C12H12Br4CuN2 (P-1): theory against experiment

### Volume
| source | value | notes |
|---|---|---|
| HSE06+D3(BJ) | 12.06 Å³/atom | calculated |
| r²SCAN+D3(BJ) | 12.08 Å³/atom | calculated |
| rVV10 | 12.21 Å³/atom | calculated |
| r²SCAN+rVV10 | 11.98 Å³/atom | calculated |
| measured | 12.62 Å³/atom | 120 K, diffraction |